DFT results

crystal & space group & theory & result & experiment \\
\hline
trigonal HfNb3Mo2N6 & P3m1, no. 156 & PET-OMAD-S (machine-learned potential) & elastic constant C44 166.2 GPa; Poisson's ratio (Hill average) 0.283 & - \\
tetragonal Ag2CuSnSe4 & I-4, no. 82 & MACE-MPA-0 (machine-learned potential) & elastic constant C44 16.31 GPa; Poisson's ratio (Hill average) 0.386; longitudinal speed of sound in a polycrystal 3.273 km/s; transverse speed of sound in a polycrystal 1.409 km/s; elastic Debye temperature 159.2 K & - \\
cubic La3CrO & Pm-3m, no. 221 & DFT (PBEsol) & elastic constant C44 20.35 GPa; largest spin moment on one atom 3.609 μB; Poisson's ratio (Hill average) 0.331; longitudinal speed of sound in a polycrystal 3.876 km/s; transverse speed of sound in a polycrystal 1.948 km/s; elastic Debye temperature 224.0 K & - \\
Cs3Rb2CuBi2 & R-3m & PET-OMat-S (machine-learned potential) & elastic constant C44 2.51 GPa; highest zone-centre vibration of the computed cell 176.5 cm⁻¹; Poisson's ratio (Hill average) 0.316; longitudinal speed of sound in a polycrystal 1.917 km/s; transverse speed of sound in a polycrystal 0.994 km/s; elastic Debye temperature 92.39 K & - \\
tetragonal Co3Pt & I4/mmm, no. 139 & MACE-MPA-0 (machine-learned potential) & elastic constant C44 138.8 GPa; Poisson's ratio (Hill average) 0.280; longitudinal speed of sound in a polycrystal 5.451 km/s; transverse speed of sound in a polycrystal 3.015 km/s; elastic Debye temperature 433.6 K & - \\
Cu2ZnBr4 & I-42m & MACE-MPA-0 (machine-learned potential) & elastic constant C44 14.42 GPa; Poisson's ratio (Hill average) 0.263; longitudinal speed of sound in a polycrystal 2.704 km/s; transverse speed of sound in a polycrystal 1.535 km/s; elastic Debye temperature 169.1 K & - \\
rhombohedral Y4Ag2ZnAl & R-3m, no. 166 & PET-OMat-S (machine-learned potential) & elastic constant C44 22.96 GPa; Poisson's ratio (Hill average) 0.317; longitudinal speed of sound in a polycrystal 4.070 km/s; transverse speed of sound in a polycrystal 2.107 km/s; elastic Debye temperature 243.7 K & - \\
rhombohedral RuCo5Ni & R3m, no. 160 & PET-OMat-S (machine-learned potential) & elastic constant C44 89.43 GPa; Poisson's ratio (Hill average) 0.265; longitudinal speed of sound in a polycrystal 5.853 km/s; transverse speed of sound in a polycrystal 3.308 km/s; elastic Debye temperature 486.3 K & - \\
trigonal AcScTeO6 & P312, no. 149 & MACE-MPA-0 (machine-learned potential) & elastic constant C44 52.98 GPa; Poisson's ratio (Hill average) 0.306; longitudinal speed of sound in a polycrystal 5.557 km/s; transverse speed of sound in a polycrystal 2.935 km/s; elastic Debye temperature 395.1 K & - \\
rhombohedral Nb6Mn7 & R-3m, no. 166 & PET-OMat-S (machine-learned potential) & elastic constant C44 56.33 GPa; Poisson's ratio (Hill average) 0.362; longitudinal speed of sound in a polycrystal 5.465 km/s; transverse speed of sound in a polycrystal 2.541 km/s; elastic Debye temperature 351.3 K & - \\
Ag3TaSSe3 & R3m & PET-OMat-S+D3(BJ) (machine-learned potential) & elastic constant C44 14.73 GPa; Poisson's ratio (Hill average) 0.333; longitudinal speed of sound in a polycrystal 2.553 km/s; transverse speed of sound in a polycrystal 1.278 km/s; elastic Debye temperature 140.8 K & - \\
hexagonal Hf6ZrTi2 & P6/mmm, no. 191 & MACE-MPA-0 (machine-learned potential) & elastic constant C44 55.56 GPa; Poisson's ratio (Hill average) 0.291; longitudinal speed of sound in a polycrystal 4.345 km/s; transverse speed of sound in a polycrystal 2.359 km/s; elastic Debye temperature 282.5 K & - \\
hexagonal La2Cu6P3 & P-62m, no. 189 & PET-OMat-S (machine-learned potential) & elastic constant C44 64.22 GPa; Poisson's ratio (Hill average) 0.272; longitudinal speed of sound in a polycrystal 5.096 km/s; transverse speed of sound in a polycrystal 2.851 km/s; elastic Debye temperature 371.4 K & - \\
tetragonal Au2PdSn & I-4m2, no. 119 & MACE-MPA-0 (machine-learned potential) & elastic constant C44 18.23 GPa; Poisson's ratio (Hill average) 0.438; longitudinal speed of sound in a polycrystal 3.032 km/s; transverse speed of sound in a polycrystal 1.007 km/s; elastic Debye temperature 129.1 K & - \\
tetragonal TaRhNiZn & I-4m2, no. 119 & PET-OMat-S (machine-learned potential) & elastic constant C44 88.86 GPa; Poisson's ratio (Hill average) 0.352 & - \\
trigonal Al3B3As4Sb2 & P3m1, no. 156 & SevenNet-l3i5 (machine-learned potential) & elastic constant C44 28.01 GPa; Poisson's ratio (Hill average) 0.296; Vickers hardness (empirical estimate) 4.899 GPa & - \\
trigonal Cu2Ag7 & P-31m, no. 162 & EAM (force field) & elastic constant C44 31.36 GPa; Poisson's ratio (Hill average) 0.359; longitudinal speed of sound in a polycrystal 4.013 km/s; transverse speed of sound in a polycrystal 1.879 km/s; elastic Debye temperature 249.2 K & - \\
tetragonal Zr2TiCu & P4/mmm, no. 123 & PET-MAD-S 1.6 (machine-learned potential) & elastic constant C44 63.87 GPa; Poisson's ratio (Hill average) 0.359; longitudinal speed of sound in a polycrystal 4.684 km/s; transverse speed of sound in a polycrystal 2.197 km/s; elastic Debye temperature 276.6 K & - \\
rhombohedral PdNiCu2 & R-3m, no. 166 & SevenNet-l3i5 (machine-learned potential) & elastic constant C44 47.14 GPa; Poisson's ratio (Hill average) 0.367; longitudinal speed of sound in a polycrystal 5.146 km/s; transverse speed of sound in a polycrystal 2.356 km/s; elastic Debye temperature 339.3 K & - \\
tetragonal Zr4CoAg & P4/mmm, no. 123 & EAM (force field) & elastic constant C44 63.38 GPa; Poisson's ratio (Hill average) 0.369; longitudinal speed of sound in a polycrystal 4.484 km/s; transverse speed of sound in a polycrystal 2.044 km/s; elastic Debye temperature 253.3 K & - \\
rhombohedral V8Ga4BC3 & R3m, no. 160 & SevenNet-l3i5 (machine-learned potential) & elastic constant C44 49.19 GPa; highest zone-centre vibration of the computed cell 704.7 cm⁻¹; energy of mixing from V2GaC and V2GaB in the R3m structure -0.478 meV/atom; Poisson's ratio (Hill average) 0.354; longitudinal speed of sound in a polycrystal 5.969 km/s; transverse speed of sound in a polycrystal 2.838 km/s & - \\
L12 Ni3Al & - & r2SCAN meta-GGA & elastic constant C44 153.8 GPa; largest spin moment on one atom 0.344 μB; Poisson's ratio (Hill average) 0.284; longitudinal speed of sound in a polycrystal 6.636 km/s; transverse speed of sound in a polycrystal 3.643 km/s; elastic Debye temperature 544.3 K & C44 124 GPa (single crystal), ordered moment 0.075 μB (cubic Cu3Au type (L1_2), for Ni, magnetisation), Poisson's ratio 0.305 (cubic L12, ceramic, 300 K), Debye temperature 438 K (single crystal, from elastic constants, from elastic moduli, Leibfried method) \\
tetragonal VRhNi2 & P4/mmm, no. 123 & PET-OMat-S (machine-learned potential) & elastic constant C44 147.9 GPa; Poisson's ratio (Hill average) 0.281; longitudinal speed of sound in a polycrystal 6.222 km/s; transverse speed of sound in a polycrystal 3.433 km/s; elastic Debye temperature 496.3 K & - \\
tetragonal BaMg2AgGa & I4mm, no. 107 & MACE-MPA-0 (machine-learned potential) & elastic constant C44 24.03 GPa; Poisson's ratio (Hill average) 0.280; longitudinal speed of sound in a polycrystal 3.548 km/s; transverse speed of sound in a polycrystal 1.960 km/s; elastic Debye temperature 217.6 K & - \\